According to r²SCAN, A15 AuTa₃ has an average volume per atom of 17.7 Å³ per atom. In the lab, AuTa3 (Pm-3n) shows a volume of 17.78 Å³/atom (diffraction).
At the r2SCAN+rVV10 level, SnVS4 [R3m] shows an average volume per atom of 20.1 Å³ per atom.
According to GGA-PBEsol, Nb₂TiN [P4/nmm, No. 129] has an average volume per atom of 13.7 Å³ per atom.
According to LDA, molybdenum diselenide (MoSe₂) [P6₃mc, No. 186] has an average volume per atom of 19.1 Å³ per atom.
At the SevenNet-0 (machine-learned potential) level, CuCaTeF [P4/nmm, No. 129] ((001) biaxial strain, ε = +0.75%) shows an average volume per atom of 19.4 Å³ per atom.
According to r²SCAN, Ga₃Pd₂ [P3̄m1, No. 164] has an average volume per atom of 16.2 Å³ per atom.
At the SevenNet-0 (machine-learned potential) level, AlKC₂O₆ [R3̄, No. 148] shows an average volume per atom of 11.8 Å³ per atom.
At the r²SCAN level, Al₄SbN₃ [P2₁, No. 4] shows an average volume per atom of 14.3 Å³ per atom.
According to HSE12, europium dicarbide (EuC₂) [I4/mmm, No. 139] ((001) biaxial strain, ε = +3%) has an average volume per atom of 19.6 Å³ per atom. In the lab, unstrained EuC2 (C2/c) shows a volume of 18.70 Å³/atom (298 K, diffraction).
According to GGA-PBEsol, TaNbCu3Ru3 [P4mm] has an average volume per atom of 13.8 Å³ per atom.
At the GGA-PBEsol level, ordered Ge₀.₇Si₀.₃ [R3m, No. 160] shows an average volume per atom of 21.9 Å³ per atom.
At the r²SCAN level, AlCuF₆ [R3̄, No. 148] shows an average volume per atom of 10.6 Å³ per atom.